Simulation summary

r²SCAN predicts that Co$_2$GeSi$_2$ (P3m1) has a V/N of 12 Å³ per atom.
rev-vdW-DF2 predicts that TlPb$_2$SbTe$_4$ (R3m) has a V/N of 34 Å³ per atom.
r2SCAN+rVV10 predicts that Ru$_2$FeAl (Fm$\bar{3}$m) has a V/N of 13 Å³ per atom.
r²SCAN predicts that brownmillerite-type Sr$_2$CoGaO$_5$ has a V/N of 13 Å³ per atom.
r2SCANh predicts that SrCa$_2$Bi$_2$ (P$\bar{3}$m1) has a V/N of 38 Å³ per atom.
r²SCAN gives SrCu$_2$SnSe$_4$ (Ama2) a V/N of 25 Å³ per atom.
GGA-PBE gives Chevrel MgMo$_6$S$_8$ a V/N of 18 Å³ per atom.
r²SCAN predicts that CaAg$_3$Fe$_4$O$_{12}$ (Im$\bar{3}$) has a V/N of 10 Å³ per atom.
r²SCAN gives Cs4Mg2MoP4 (P-42m) a V/N of 32 Å³ per atom.
r2SCAN+U gives Li$_5$Al$_3$Mo$_2$O$_{10}$ (Cmc2$_1$) a V/N of 9 Å³ per atom.
r²SCAN predicts that SrRhSi$_3$ (I4mm) has a V/N of 18 Å³ per atom.
r²SCAN predicts that Ca2AuIn (Cmcm) has a V/N of 27 Å³ per atom.
r²SCAN gives LaCoAl$_4$ (Pmma) a V/N of 18 Å³ per atom. As measured, it has a volume of 18.40 Å³/atom (diffraction).
r²SCAN predicts that rhombohedral Cs2ThI3Cl3 (No. 146) has a V/N of 45 Å³ per atom.
r2SCAN+rVV10 gives BaAl$_2$S$_4$ (I$\bar{4}$) a V/N of 26 Å³ per atom.
r²SCAN predicts that ScMn$_6$GaGe$_5$ (P$\bar{6}$m2) has a V/N of 14 Å³ per atom.
r2SCAN+rVV10 predicts that ThAsSe (P4/nmm) has a V/N of 24 Å³ per atom.
HSEsol gives Rb$_2$AgPdBr$_6$ (I4/mmm) a V/N of 29 Å³ per atom.
r²SCAN gives Ti$_3$Ta$_2$N$_6$ (C2/m) a V/N of 11 Å³ per atom.
r²SCAN predicts that Rh2HfIn (Fm-3m) has a V/N of 17 Å³ per atom.
r²SCAN predicts that NbAuAl (P4$_1$22) has a V/N of 16 Å³ per atom.
r2SCAN+rVV10 predicts that Cs$_2$Mn$_4$Sb$_3$H (Amm2) has a V/N of 29 Å³ per atom.
r2SCAN+D4 predicts that O (Fmmm) has a V/N of 15 Å³ per atom.
GGA-PBE predicts that KInIBr (P4/mmm) has a V/N of 41 Å³ per atom.